Computed values

1. monoclinic W4CuAgGa2 (Pm), +1.5% biaxial strain in the (001) plane: r2SCAN+SOC density of states within about 0.2 eV of the Fermi level 0.421 states/eV per atom
2. PuI3, atomically thin sheet: DFT-LDA (remark: doubtful) density of states within about 0.2 eV of the Fermi level 2.661 states/eV per atom, spin polarisation near the Fermi level 100 %
3. Co3Pd5 (P4/mmm): r2SCAN meta-GGA density of states within about 0.2 eV of the Fermi level 0.784 states/eV per atom, spin polarisation near the Fermi level -64.13 %, largest spin moment on one atom 2.231 μB, orbital moment of the most magnetic element 0.101 μB
4. Cu2NiSn (R3m), at 5 GPa: r2SCAN meta-GGA density of states within about 0.2 eV of the Fermi level 0.388 states/eV per atom
5. tetragonal Nb2Ni (P4/nmm), on the lattice of Nb2Pd: HSE06 hybrid DFT density of states within about 0.2 eV of the Fermi level 0.752 states/eV per atom
6. hexagonal CeCo2Al3 (P6/mmm): LDA+SOC density of states within about 0.2 eV of the Fermi level 1.506 states/eV per atom, largest spin moment on one atom 0.025 μB
7. cubic ScN, +1% biaxial strain in the (001) plane, other dimensions held: DFT-LDA density of states within about 0.2 eV of the Fermi level 0.027 states/eV per atom
8. tetragonal LaYMgAl (P4mm), on the lattice of LaYAgAl: DFT (PBEsol) density of states within about 0.2 eV of the Fermi level 0.872 states/eV per atom
9. orthorhombic Sc2MnNi3 (Cmmm), +0.8% uniaxial strain along [001]: DFT (PBEsol) density of states within about 0.2 eV of the Fermi level 0.714 states/eV per atom, spin polarisation near the Fermi level -25.13 %, largest spin moment on one atom 3.323 μB, energy relative to the unstrained cell 0.206 meV/atom, uniaxial stress, positive in tension 0.676 GPa
10. cubic Zn7Sn (Fm-3m): DFT (PBEsol) density of states within about 0.2 eV of the Fermi level 0.299 states/eV per atom
11. MoTaSnS6 (Cm): rev-vdW-DF2 density of states within about 0.2 eV of the Fermi level 0.366 states/eV per atom
12. Heusler NbCo2Al (Fm-3m), -1% uniaxial strain along [001]: DFT-LDA density of states within about 0.2 eV of the Fermi level 0.741 states/eV per atom, mean Fermi velocity 2.279 10⁵ m/s, spin polarisation near the Fermi level 2.90 %, largest spin moment on one atom 0.815 μB; vs experiment: unstrained NbCo2Al (Fm-3m): ordered moment 0.67 μB (for Co)
13. TaNb2Mo3 (P2/m), -1% biaxial strain in the (001) plane: DFT (PBEsol) density of states within about 0.2 eV of the Fermi level 0.623 states/eV per atom, energy relative to the unstrained cell 3.012 meV/atom, mean in-plane stress, positive in tension -2.661 GPa
14. orthorhombic Hf3PdO (Cmcm): HISS density of states within about 0.2 eV of the Fermi level 0.400 states/eV per atom
15. orthorhombic LaIrPd (Imma), +4.5% biaxial strain in the (001) plane, other dimensions held: vdW-DF density of states within about 0.2 eV of the Fermi level 0.686 states/eV per atom
16. monoclinic Rh5Ge (C2/m), at 9 GPa: vdW-DF-cx density of states within about 0.2 eV of the Fermi level 1.126 states/eV per atom